Calculated properties

CrAlSe3 (Cmc21) by r²SCAN+rVV10 -> length of lattice vector a 3.772 Å, b-axis length 19.37 Å, lattice parameter c 6.139 Å, ρ$_{calc}$ 4.679 g/cm³, mean nearest-neighbour (NN) spacing 2.403 Å, avg. interlayer spacing 9.684 Å
UBiTe (P4/nmm) by GGA-PBEsol -> length of lattice vector a 4.350 Å, lattice parameter c 8.918 Å [measured: a = 4.434, c = 9.157 Å (ZrSiS type)]
La2Zn5Al3 (P-4m2) by r²SCAN -> length of lattice vector a 4.338 Å, lattice parameter c 10.58 Å
Ba$_{4}$SeTe$_{3}$ (Pmmm), Te-site Sb (Sb$_{\mathrm{Te}}$) (site 2 of 2), 1 in 12 by HSE06 -> length of lattice vector a 4.875 Å, b-axis length 6.973 Å, lattice parameter c 9.894 Å, average of the 6 shortest interatomic distances from the doping site 3.502 Å, ΔV$_{atom}$/V$_{atom}$ 0.261 %
Hf$_{3}$ZrC$_{2}$Te$_{2}$ (P3m1) by r²SCAN -> length of lattice vector a 3.528 Å, lattice parameter c 13.12 Å
NbTe$_{4}$ (C2/c), Nb-site Fe (Fe$_{\mathrm{Nb}}$), 1 in 6 by GGA-PBEsol -> length of lattice vector a 9.183 Å, b-axis length 9.185 Å, lattice parameter c 6.807 Å, average of the 8 shortest interatomic distances from the doping site 2.793 Å, ΔV$_{atom}$/V$_{atom}$ 0.216 %
Fe$_{2}$PtNi$_{5}$ (R3m) by r²SCAN -> length of lattice vector a 2.567 Å, lattice parameter c 49.31 Å
Cd$_{8}$S$_{4}$SeTe$_{3}$ (Cm), Cd-site Ag (Ag$_{\mathrm{Cd}}$) (site 4 of 8), 6.25% Ag by r²SCAN -> length of lattice vector a 16.23 Å, b-axis length 4.278 Å, lattice parameter c 15.11 Å, average of the 4 shortest interatomic distances from the doping site 2.656 Å, ΔV$_{atom}$/V$_{atom}$ -0.883 %
TiS$_{2}$ (P$\bar{3}$m1), Ti-site Mg (Mg$_{\mathrm{Ti}}$), 1 in 9 by rVV10 -> length of lattice vector a 3.466 Å, lattice parameter c 5.638 Å, average of the 6 shortest interatomic distances from the doping site 2.548 Å, ΔV$_{atom}$/V$_{atom}$ 0.020 %
V2Ta3Nb2C7 (R3m) by r²SCAN -> length of lattice vector a 3.115 Å, lattice parameter c 52.81 Å
RhNi4 (I4/m) by r²SCAN -> length of lattice vector a 5.641 Å, lattice parameter c 3.553 Å, ρ$_{calc}$ 9.919 g/cm³, mean nearest-neighbour (NN) spacing 2.481 Å, shortest interatomic contact 2.471 Å
Cu$_{4}$Zn$_{2}$Sn$_{2}$SeS$_{7}$ (Cm), middle pair by HSE06 -> length of lattice vector a 12.76 Å, b-axis length 15.39 Å, lattice parameter c 9.267 Å, closest separation of the Se atom pair 4.125 Å
L12 Ni3Ge (Pm-3m), As substituting for Ge, 25% As by r²SCAN -> length of lattice vector a 3.536 Å, average of the 12 shortest interatomic distances from the doping site 2.504 Å, ΔV$_{atom}$/V$_{atom}$ 0.269 %
SbAlTe$_{3}$ (P$\bar{1}$), Sb-site Hf (Hf$_{\mathrm{Sb}}$), 1 in 6 by r²SCAN -> length of lattice vector a 4.110 Å, b-axis length 8.180 Å, lattice parameter c 10.89 Å, average of the 6 shortest interatomic distances from the doping site 2.919 Å, ΔV$_{atom}$/V$_{atom}$ -1.083 %
TaCo$_{2}$Al (Fm$\bar{3}$m), Co-site Cu (Cu$_{\mathrm{Co}}$), 1 in 16 by r²SCAN -> length of lattice vector a 5.934 Å, average of the 8 shortest interatomic distances from the doping site 2.591 Å, ΔV$_{atom}$/V$_{atom}$ 0.639 %
In3Al3N5P (Cm) by GGA-PBEsol -> length of lattice vector a 12.80 Å, b-axis length 3.407 Å, lattice parameter c 8.206 Å
TaCoNiSi3 (R3m), Al substituting for Si (next to 3 Co and 1 Ni), 1 in 12 by r²SCAN -> length of lattice vector a 3.858 Å, lattice parameter c 19.60 Å, average of the 4 shortest interatomic distances from the doping site 2.401 Å, ΔV$_{atom}$/V$_{atom}$ 1.110 %
K3VO8 (I-42m) by r²SCAN -> length of lattice vector a 6.703 Å, lattice parameter c 7.592 Å [measured: a = 6.686, c = 7.708 Å (powder diffraction)]
Ag$_{2}$CdSiSe$_{2}$Te$_{2}$ (C2), Si-site Ga (Ga$_{\mathrm{Si}}$), 1 in 4 by r²SCAN -> length of lattice vector a 13.77 Å, b-axis length 6.061 Å, lattice parameter c 6.045 Å, average of the 4 shortest interatomic distances from the doping site 2.516 Å, ΔV$_{atom}$/V$_{atom}$ 0.403 %
HfPd$_{2}$In (P4/mmm), under +1.6% of biaxial strain in the (001) plane (on the ordered crystal's own axes) by GGA-PBEsol -> length of lattice vector a 3.401 Å, lattice parameter c 6.211 Å
Sr$_{2}$CuNi$_{3}$Sb$_{4}$ (P$\bar{4}$m2) by r²SCAN -> length of lattice vector a 4.520 Å, lattice parameter c 10.27 Å
Cu2CdSiS4 (Pmn21) by HSE06 -> length of lattice vector a 7.641 Å, b-axis length 6.509 Å, lattice parameter c 6.269 Å [measured: a = 7.609, b = 6.481, c = 6.249 Å (single crystal, 296 K, single-crystal XRD, on the paper's own axes)]
Rh4InSe8 (I-4m2) by r²SCAN -> length of lattice vector a 7.496 Å, lattice parameter c 10.61 Å
Ta2RuPt (I4/mmm), Fe substituting for Ru, 1 in 8 by r²SCAN -> length of lattice vector a 4.061 Å, lattice parameter c 7.681 Å, average of the 12 shortest interatomic distances from the doping site 2.792 Å, ΔV$_{atom}$/V$_{atom}$ -0.571 %
VNbO$_{4}$ (Pbcn) by r²SCAN -> length of lattice vector a 4.573 Å, b-axis length 11.63 Å, lattice parameter c 4.833 Å, ρ$_{calc}$ 5.369 g/cm³, mean nearest-neighbour (NN) spacing 1.960 Å, shortest interatomic contact 1.928 Å
TiNi$_{2}$Te$_{3}$ (P2$_{1}$/m), Ti-site Zr (Zr$_{\mathrm{Ti}}$), 1 in 4 by r²SCAN+rVV10 -> length of lattice vector a 7.348 Å, b-axis length 3.824 Å, lattice parameter c 10.17 Å, average of the 10 shortest interatomic distances from the doping site 2.857 Å, ΔV$_{atom}$/V$_{atom}$ 1.681 %
Co$_{4}$CuAl$_{5}$ (P4/mmm) by r²SCAN -> length of lattice vector a 2.823 Å, lattice parameter c 14.51 Å
HfTi$_{2}$GeO$_{8}$ (Pmm2), Ge-site Sb (Sb$_{\mathrm{Ge}}$), 1 in 4 by r²SCAN -> length of lattice vector a 3.815 Å, b-axis length 3.829 Å, lattice parameter c 9.869 Å, average of the 6 shortest interatomic distances from the doping site 1.982 Å, ΔV$_{atom}$/V$_{atom}$ 1.427 %
Cu$_{2}$SiS$_{3}$ (Cmc2$_{1}$), Cu-site Zn (Zn$_{\mathrm{Cu}}$), 1 in 12 by HSE06 -> length of lattice vector a 6.411 Å, b-axis length 11.01 Å, lattice parameter c 6.143 Å, average of the 4 shortest interatomic distances from the doping site 2.357 Å, ΔV$_{atom}$/V$_{atom}$ 1.078 %
Na2FeBr4 (Cmmm), Cl substituting for Br (5-fold site), 6.25% Cl by HSE06 -> length of lattice vector a 8.582 Å, b-axis length 11.67 Å, lattice parameter c 4.006 Å, average of the 5 shortest interatomic distances from the doping site 2.807 Å, ΔV$_{atom}$/V$_{atom}$ -1.142 %
Fr$_{4}$TeO$_{5}$ (I4) by HSE06 -> length of lattice vector a 9.105 Å, lattice parameter c 6.256 Å
Cu$_{6}$AuSn (P$\bar{6}$m2) by r²SCAN -> length of lattice vector a 5.355 Å, lattice parameter c 4.342 Å, ρ$_{calc}$ 10.73 g/cm³, mean nearest-neighbour (NN) spacing 2.589 Å, avg. distance from Cu to its 12 NNs 2.665 Å